Calculated properties

Calculations on xenotime-type LuPO₄ with RPBE yield a c33 of 342 GPa, a c44 of 70.0 GPa and a c66 of 22.6 GPa. In the lab, it shows a C33 of 382 GPa (Brillouin scattering), a C44 of 84.6 GPa (Brillouin scattering) and a C66 of 21.7 GPa (Brillouin scattering).
With HSE06 hybrid DFT, we obtain for pseudobrookite MgTi₂O₅ an atomic volume of 11.3 Å^3/atom. When it is measured, the volume is 11.37 Å³/atom (diffraction).
With PET-OMat (a learned potential that was trained on PBE), at its own relaxed structure and not DFT's, we obtain for AuSe in C2/m, no. 12 an atomic volume of 31.7 Å^3/atom. Experiment gives it a volume of 23.02 Å³/atom (diffraction).
Calculations on zircon-type HoPO₄ with PBE0 (remark: 4f levels left out) yield a theoretical minimum direct energy gap of 8.81 eV.
With r²SCANh, we obtain for KH₃Se₂O₆ in Pbcn, no. 60 an atomic volume of 13.2 Å^3/atom.
With HSEsol, we obtain for H4B2O4 in P21/c a lattice parameter along the a axis of 7.863 angstrom, a b of 7.542 angstrom, a length of lattice vector c of 7.490 angstrom and a crystallographic angle β of 121.21 degrees.
With B3LYP, we obtain for Ag₇AsS₆ in P2₁3, no. 198 an E_f of -0.18 eV/atom. In experiments on Ag7AsS6 (P213), the formation enthalpy is -201.9 kJ/mol (powder, 298 K, EMF with solid electrolyte).
Calculations on hexagonal ReB₂ with vdW-DF3-opt2 yield a lattice parameter along the a axis of 2.902 angstrom and a length of lattice vector c of 7.489 angstrom. Experimentally, it has a = 2.9, c = 7.478 Å (hexagonal, powder).
Calculations on orthorhombic GdScO₃ with BLYP yield a total (electronic + ionic) dielectric constant of 33.5. In experiments on GdScO3 (Pnma), the static permittivity is 23.8 (capacitance at room temperature).
With DFT (PBEsol), we obtain for orpiment (As₂S₃) a lattice parameter along the a axis of 4.060 angstrom, a b of 9.516 angstrom, a length of lattice vector c of 12.157 angstrom and a crystallographic angle β of 109.03 degrees. When As2S3 (P21/c) is measured, a = 4.263, b = 9.606, c = 12.184 Å (monoclinic alpha (orpiment), 300 K, P21/c setting, synchrotron powder XRD, on the paper's own axes).
With r²SCAN0, we obtain for defect chalcopyrite HgGa₂Se₄ a lattice parameter along the a axis of 5.783 angstrom and a length of lattice vector c of 10.808 angstrom. Experimentally, it has a = 5.71 Å.
Calculations on Heusler Mn₂VGa with rev-vdW-DF2 yield a lattice parameter along the a axis of 5.775 angstrom. In experiments on it, a = 5.905 Å (polycrystal, X-ray diffraction).
Calculations on CsGdCdSe₃ in Cmcm, no. 63 with BEEF-vdW yield an E_f of -1.41 eV/atom.
Calculations on KB₃O₅ in P2₁/c, no. 14 with vdW-DF3-opt2 yield an atomic volume of 11.9 Å^3/atom.
With HSE06 hybrid DFT, we obtain for orthorhombic SiS₂ an atomic volume of 31.8 Å^3/atom. In experiments on SiS2 (Ibam), the volume is 24.65 Å³/atom (diffraction).
Calculations on Be₂C in Fm3̄m, no. 225 with B3LYP yield a theoretical minimum direct energy gap of 5.61 eV.
With r²SCAN+D4, we obtain for TiOBr in Pmmn, no. 59 a spin moment of titanium of 0.66 Bohr magnetons.
Calculations on ordered chalcopyrite ZnSnP₂ with DFT-LDA yield an incompressibility of 78 GPa. As measured, it has a bulk modulus of 69.4 GPa (chalcopyrite, 298 K).
With PBE0, we obtain for YInO₃ in P6₃cm, no. 185 a theoretical VBM–CBM gap of 4.32 eV. In experiments on it, the band gap is 3.8 eV (powder, diffuse reflectance edge).
With RPBE, we obtain for spinel ZnCr₂S₄ in Fd3̄m, no. 227 an atomic volume of 18.6 Å^3/atom. When it is measured, the volume is 17.78 Å³/atom (diffraction).
With DFT (PBE), we obtain for normal spinel MgAl₂O₄ a highest Γ phonon frequency (with NAC) of 813 cm⁻¹.
Calculations on TlGaTe2 in I4/mcm with HSE06+D3 yield an E_f of -0.43 eV/atom.
With RPBE, we obtain for Ag2WO4 in Pnn2 an atomic volume of 16.1 Å^3/atom.
With DFT-LDA, we obtain for Ni₃TeO₆ in R3, no. 146 a lattice parameter along the a axis of 5.009 angstrom and a length of lattice vector c of 13.572 angstrom. In the lab, Ni3TeO6 (R3) shows a = 5.109, c = 13.767 Å (292 K, X-ray diffraction).